Computed values

| Crystal | Symmetry | Functional | Result | lab value |
|---|---|---|---|---|
| rock-salt calcium sulphide | - | r2SCANh | formation energy per atom -2.49 eV atom⁻¹ | formation enthalpy -482 kJ/mol, or -2.5 eV/atom (cubic) |
| Li2GeO3 | Cmc21 | LDA | calculated band-gap energy 3.87 eV | optical gap 6.0 eV |
| alpha-molybdic oxide | Pnma | rVV10 | formation energy per atom -2.08 eV atom⁻¹ | formation enthalpy -180.3 kcal/mol, or -1.955 eV/atom (orthorhombic MoO3 type, 298 K) |
| B2 RuTi | Pm-3m | GGA-PBEsol | formation energy per atom -0.75 eV atom⁻¹ | formation enthalpy -154 kJ/mol, or -0.798 eV per atom (by calorimetry) |